Simulation summary

HSE06 gives monoclinic Al3RhO6 (Cm, monoclinic) a computed bandgap energy of 3.82 eV. r2SCAN+rVV10, under hydrostatic pressure gives monoclinic Ag2AuSbTe3 (Cc, monoclinic) a bulk modulus K under hydrostatic loading of 34 GPa. r2SCAN predicts that Na2CaO2 (Pbcn) has a theoretical density of 2.58 g cm⁻³, a decomposition energy (negative if stable) of 138 meV atom⁻¹ and a cohesive energy of 3.95 eV atom⁻¹. PBE gives hexagonal Eu(OH)Cl (P63mc, hexagonal) a magnetization M of 1.75 Bohr magnetons per atom. r2SCAN+U+rVV10 gives orthorhombic Mn2CrI6 (Pnnm, orthorhombic) a magnetization M of 0.00 Bohr magnetons per atom. r2SCAN+U predicts that monoclinic Co5O8H2 (P2/m, monoclinic) has a largest atomic magnetic moment of 2.58 μ_B, a magnetic polarization J of 0.00 T and an energy of the lowest non-ferromagnetic order relative to the ferromagnetic state of -16 meV per magnetic atom. r2SCAN+rVV10 predicts that LaP3O9·3H2O (P-6) has a magnetization M of 0.00 Bohr magnetons per atom. HSE06 predicts that La2PdO2S2 (Immm) has a volume of 19.3 Å³ per atom. DD-r2SCANH with spin-orbit coupling predicts that tetragonal NaCuTe (P4/nmm, tetragonal) has a computed bandgap energy of 1.81 eV. r2SCAN gives LiAcTiO4 (P4/nmm) a magnetization M of 0.00 Bohr magnetons per atom. TASK predicts that elpasolite Rb2KGaF6 (Fm-3m) has an excess of the minimum direct energy gap over Eg (DFT, TASK functional) of 0.00 eV. r2SCAN gives tetragonal MgBe4S5 (I-4, tetragonal) a theoretical density of 2.31 g cm⁻³, a decomposition energy (negative if stable) of 49 meV atom⁻¹ and a cohesive energy of 4.43 eV atom⁻¹. PBE gives tetragonal YAu2 (I4/mmm, tetragonal) a magnetization M of 0.00 Bohr magnetons per atom. r2SCAN+U gives NaLiNi2O4 (C2/m) a magnetization M of 0.00 Bohr magnetons per atom. diffusion Monte Carlo on cohesion (with LDA's fixed nodes, against r2SCAN) predicts that monoclinic aluminum antimonate (AlSbO4) (P2/c, monoclinic) has a ΔE_coh (DMC − DFT) of 0.09 eV atom⁻¹. r2SCAN gives tetragonal Nb2Co4GaGe (P4/mmm, tetragonal) a theoretical density of 8.97 g cm⁻³, a decomposition energy (negative if stable) of 67 meV atom⁻¹, a cohesive energy of 5.11 eV atom⁻¹ and an electronic density of states at the Fermi level N(EF) of 0.20 per eV per atom. r2SCAN predicts that tetragonal SrPbF4 (P4/mmm, tetragonal) has a theoretical density of 6.13 g cm⁻³, a decomposition energy (negative if stable) of 0 meV atom⁻¹ and a cohesive energy of 4.75 eV atom⁻¹. r2SCAN gives orthorhombic ReRuSiP (Pmc21, orthorhombic) a bulk modulus B0 of 234 GPa. PBE gives LuScAu2 (Fm-3m) a theoretical density of 12.15 g cm⁻³, a decomposition energy (negative if stable) of 14 meV atom⁻¹, a cohesive energy of 4.42 eV atom⁻¹ and an electronic density of states at the Fermi level N(EF) of 0.60 per eV per atom. PBEsol predicts that trigonal LiCrS2 (P-3m1, trigonal) has a heat of formation of -1.03 eV atom⁻¹. HSE06 gives gamma-Y2Si2O7 (P21/c) a computed lowest direct bandgap of 6.80 eV. r2SCAN gives monoclinic NbSCl (P21/m, monoclinic) a volume of 21.6 Å³ per atom. r2SCAN predicts that cubic lutetium oxychloride (LuOCl) (P213, cubic) has a heat of formation of -3.26 eV atom⁻¹. As measured, LuOCl (phase not stated) has a formation enthalpy of -990 kJ/mol, or -3.42 eV/atom (298 K). r2SCAN predicts that orthorhombic monosodium phosphate (NaH2PO4) (Fdd2, orthorhombic) has a volume of 9.9 Å³ per atom. When NaH2PO4 (P21/c) is measured, the volume is 11.51 Å³/atom (diffraction). r2SCAN predicts that tetragonal BaIr2Ge2 (I4/mmm, tetragonal) (non-spin-polarized) has a bulk modulus B0 of 78 GPa. r2SCAN predicts that Co3Si2O5(OH)4 (P31m) has a largest atomic magnetic moment of 2.56 μ_B. HSE06 gives tetragonal LiTlMgTe2 (I-4m2, tetragonal) a computed lowest direct bandgap of 2.65 eV. PBE gives LaIrIn (P-62m) a volume of 23.6 Å³ per atom. r2SCAN+U predicts that Mn3Cr4O12 (R3c) has a largest atomic magnetic moment of 2.87 μ_B, a magnetic polarization J of 1.30 T and an energy of the lowest non-ferromagnetic order relative to the ferromagnetic state of 5.9 meV per magnetic atom. PBE predicts that orthorhombic BaI8 (Cmme, orthorhombic) has a heat of formation of -0.61 eV atom⁻¹. r2SCAN+rVV10 gives monoclinic NbVO3(OH) (P21, monoclinic) a volume of 9.8 Å³ per atom. r2SCAN predicts that cubic BaCa2 (Fd-3m, cubic) has a theoretical density of 2.26 g cm⁻³ and a cohesive energy of 2.04 eV atom⁻¹.